Computed values

DFT (PBEsol) predicts that orthorhombic AgInZr2 (Cmmm) has a Hill-averaged Poisson ratio of 0.324, a longitudinal acoustic velocity (polycrystalline average) of 4.513 km/s, a speed of sound (shear waves, polycrystal) of 2.305 km/s and a Debye temperature derived from elastic moduli of 282.4 K.

r2SCAN meta-GGA gives orthorhombic AlV2 (Cmcm) (pressurized to 6 GPa) (remark: without LO-TO splitting) a maximum zone-center phonon frequency (no LO-TO splitting) of 413 cm-1.

In the lab, CN2Sr (R-3m) at ambient pressure shows a volume of 17.12 Å³/atom (293 K, diffraction). TPSS gives beta-CN2Sr (pressurized to 8 GPa) an average volume per atom of 15.7 Å3/atom.

optB88-vdW gives monoclinic S4SeSn (P2/m) (remark: doubtful) an electron effective mass of 0.32 mₑ.

DFT (PBEsol) gives triclinic GeMgS3SeZn (P1) a density ρ of 3.640 g/cc, a mean nearest-neighbour distance of 2.301 angstrom, an a-axis length of 5.386 angstrom, a cell length b of 5.491 angstrom, a unit-cell parameter c of 6.422 angstrom and a mean separation ⟨d⟩ between sulfur and its 3 closest neighbors of 2.345 angstrom.

WC predicts that trigonal Li2Se2Sr (P-3m1) has an average volume per atom of 22.9 Å3/atom.

rev-vdW-DF2 predicts that monoclinic BiCuK3MgO6 (C2) has a maximum local spin moment of 0.563 μ_B.

DFT (PBEsol) gives triclinic ordered Hf0.5Zr1.5Sb (P1) an average volume per atom of 21.8 Å3/atom.

r2SCAN meta-GGA gives trigonal HfS4Se2Zr2 (P-3m1) a directionally averaged hole effective mass (harmonic mean) of 0.345 mₑ.

PET-MAD-S 1.6 (machine-learned potential) gives Ca3In2Ge (Cmmm) (remark: without LO-TO splitting) a maximum zone-center phonon frequency (no LO-TO splitting) of 205 cm-1.

r2SCAN meta-GGA gives tetragonal Cl4Cs2F2Ge (I4/mmm) (biaxially strained by +3% in the (001) plane, cell otherwise fixed) a mean nearest-neighbour distance of 2.439 angstrom, a shortest Ge–neighbor distance in the first coordination shell of 1.795 angstrom and a distance from germanium to the furthest atom in its first coordination sphere of 1.795 angstrom.

optB88-vdW gives monoclinic NbS4Te2W2 (Cm) (pressurized to 1.5 GPa) an average volume per atom of 20.9 Å3/atom.

MACE-MPA-0 (machine-learned potential) predicts that orthorhombic Co2Fe3Pt (Cmmm) (remark: doubtful: it relaxed to a cell whose proportions differ from the given one's by over 8%) has a lowest optical phonon frequency at Γ (imaginary shown as negative) of 121.4 cm-1.

MS1 gives tetragonal BCoLuN (P4/nmm) an E_f of -1.07 eV/atom.

PET-OMat-S (machine-learned potential) predicts that rhombohedral S7SeSn3Ti (R3m) has a C44 of 23.16 GPa, a Hill-averaged Poisson ratio of 0.244, a longitudinal acoustic velocity (polycrystalline average) of 4.073 km/s, a speed of sound (shear waves, polycrystal) of 2.371 km/s and a Debye temperature derived from elastic moduli of 272.1 K.

r2SCAN meta-GGA gives Ba2MgIn3 (Cm) (+0.75% biaxial strain in the (001) plane) an average volume per atom of 33.4 Å3/atom.